First-principles data

1. CaTl2GeSe4 (I-42m, No. 121): r2SCAN+rVV10 volume 28 Å³/atom
2. LaNi2Ge2 (I4/mmm): HSE06 volume 17 Å³/atom
3. L12 Ni3Al: MS0 volume 11 Å³/atom
4. Ga5P2As2Sb (R3m, No. 160), biaxial ε∥ = -0.5%, (10-10) plane: PBEsol0+SOC volume 22 Å³/atom
5. Sn5SSe3Te (I4mm): r2SCAN+SOC volume 28 Å³/atom
6. Zr2PdAs3 (P-4m2, No. 115): PET-OMat-S (machine-learned potential) volume 19 Å³/atom
7. low-cristobalite GaPO4: PET-OMAD-S (machine-learned potential) volume 14 Å³/atom; vs experiment: volume 13.89 Å³/atom (diffraction)
8. GePdNi2Si2 (P4mm, No. 99): SCAN volume 13 Å³/atom
9. Hg2SeTe (I-42d, No. 122): SCAN+rVV10 volume 31 Å³/atom
10. Ta3CrRu4 (Im-3m, No. 229): PBEsol volume 15 Å³/atom
11. MgHgBeS3 (Imm2, No. 44), biaxial ε∥ = -3%, (001) plane: r2SCAN+rVV10 volume 20 Å³/atom
12. CaEr2S3 (P-3m1, No. 164): PET-OMat-S (machine-learned potential) volume 21 Å³/atom